DFT results

Formula	Symmetry	System	Functional	Theoretical lowest direct bandgap [eV]	measured
1T-HfSe2	P-3m1, no. 164	2D sheet, 4 layers	HSE06 hybrid DFT	2.169	bulk HfSe2 (1T, P-3m1): smallest direct gap = 2.02 eV (reflectivity)